Calculated properties

With r²SCAN+D3(BJ)-ATM, we obtain for ScInSiGeO₇ (space group P1) an effective mass of electrons of 0.45 m0.

Calculations on K₂TaNbO₆ (space group P4/mmm) (+2.4% shear strain between [100] and [001]) with PBEsol (remark: doubtful) yield an effective mass of electrons of 0.39 m0.

With r²SCAN, we obtain for LaHfNO₂ (space group Pmma) an effective mass of electrons of 0.56 m0.

Calculations on VSiO₄ (space group I4₁md) with r²SCAN yield an effective mass of electrons of 2.16 m0.

With PBE, we obtain for Ge₂N₂O (space group Cmc2₁) (+3% biaxial strain in the (001) plane, other dimensions held) an effective mass of electrons of 0.28 m0.

Calculations on GaAlO₃ (space group R32) (+1.5% shear strain between [11-20] and [1-100]) with PBEsol yield an effective mass of electrons of 0.31 m0.

With revTPSS, we obtain for MgCu₂SiSe₄ (space group Pmn2₁) (-4.5% uniaxial strain along [100], other dimensions held) an effective mass of electrons of 0.15 m0.

Calculations on LiCuTa₂O₆ (space group R3) with PBE yield an effective mass of electrons of 0.87 m0.

With PBE, we obtain for thortveitite-type indium disilicate an effective mass of electrons of 0.34 m0.

With PBE+D3(BJ), we obtain for MgSnO₂ (space group Imma) an effective mass of electrons of 0.29 m0.

Calculations on Li2NbPO6 (space group R3) with mBJ yield an effective mass of electrons of 2.60 m0.

With GLLB-SC, we obtain for YGaAl₄N₆ (space group Cm) (+4.5% biaxial strain in the (100) plane, other dimensions held) an effective mass of electrons of 0.26 m0.

Calculations on Sn₄Ge₂HfSiO₁₆ (space group Fmmm) (+1.2% shear strain between [001] and [010]) with r²SCAN yield an effective mass of electrons of 0.27 m0.

With AM05, we obtain for VFeBi (space group F-43m) an effective mass of electrons of 0.56 m0.

With r²SCAN, we obtain for zinc metastannate (space group R32) (at 5 GPa) an effective mass of electrons of 0.23 m0.

With revPBE+D3(BJ), we obtain for Sn3GeSi2N8 (space group Pm) (+0.5% biaxial strain in the (100) plane) an effective mass of electrons of 0.24 m0.

With r²SCAN, we obtain for Na₂H₃CO₄F (space group P2₁/m) (+2% biaxial strain in the (010) plane, other dimensions held) an effective mass of electrons of 0.58 m0.

Calculations on Zn₄SSeTe₂ (space group P3m1) with r²SCAN yield an effective mass of electrons of 0.16 m0.

Calculations on LiAuTe (space group Fddd) with r²SCAN yield an effective mass of electrons of 0.37 m0.

Calculations on HfZrTi₂O₈ (space group Pmmm) (+2% biaxial strain in the (001) plane) with PBE (remark: doubtful) yield an effective mass of electrons of 1.04 m0.

Calculations on Mg₂CdZn₃Te₆ (space group P3m1) with PBEsol yield an effective mass of electrons of 0.10 m0.

Calculations on SnGe₃S₂Se₂ (space group Pm) (+2.4% uniaxial strain along [010], other dimensions held) with rev-vdW-DF2 (remark: doubtful) yield an effective mass of electrons of 0.30 m0.

In the lab, TiO2 (anatase, I41/amd) shows an electron mass of 1 m_e (single crystal). With PBEsol, we obtain for TiO2 (space group P6222) an effective mass of electrons of 1.15 m0.

When Ga2O3 (alpha (corundum, rhombohedral), R-3c) is measured, the electron mass is 0.316 m_e (film, along c, infrared ellipsometry). Calculations on corundum-type gallium(III) oxide (-2% uniaxial strain along [0001]) with PBEsol yield an effective mass of electrons of 0.23 m0.